First-principles data

ZnIn2Te4 [I-4] was studied in PBEsol, where its cell volume per atom equals 32.7 Å³/atom. BaTiSi3O9 [P-6c2] was studied in r²SCAN+D4, where its cell volume per atom equals 13.3 Å³/atom. In the lab, it shows a volume of 13.31 Å³/atom (diffraction). Within r²SCAN0, GdPt [Pnma] is found to have a cell volume per atom of 22.6 Å³/atom. Measurements on it find a volume of 22.25 Å³/atom (diffraction). bismuthinite (Bi2S3) [Pnma] was studied in vdW-DF3-opt2, where its cell volume per atom equals 24.9 Å³/atom. Experiment gives it a volume of 25.35 Å³/atom (diffraction). Within PBE+D3, chernovite (YAsO4) is found to have a cell volume per atom of 13.2 Å³/atom. Experiment gives it a volume of 12.40 Å³/atom (diffraction). Within revPBE, Na2Mg(CO3)2 [R-3] is found to have a cell volume per atom of 11.4 Å³/atom. When it is measured, the volume is 10.52 Å³/atom (diffraction). Within revPBE, ilmenite NiTiO3 is found to have a cell volume per atom of 10.5 Å³/atom. When NiTiO3 (R-3) is measured, the volume is 10.08 Å³/atom (diffraction). Within revPBE+D3, B4C [Cm] is found to have a cell volume per atom of 7.1 Å³/atom. cubic BaF2 [Fm-3m] was studied in revTPSS, where its cell volume per atom equals 19.9 Å³/atom. As measured, it has a volume of 19.86 Å³/atom (diffraction). Within B3LYP, Yb2Ti2O7 [Fd-3m] is found to have a cell volume per atom of 11.7 Å³/atom. In the lab, it shows a volume of 11.68 Å³/atom (diffraction). Mg3Sb2 [P-3m1] was studied in PET-OMat (a learned potential that was trained on PBE), at its own relaxed structure and not DFT's, where its cell volume per atom equals 26.5 Å³/atom. Experiment gives Mg3Sb2 (P-3m1) a volume of 26.18 Å³/atom (diffraction). CsSmGeSe4 [P212121] was studied in vdW-DF3-opt2, where its cell volume per atom equals 30.8 Å³/atom. As measured, it has a volume of 31.04 Å³/atom (298 K, diffraction).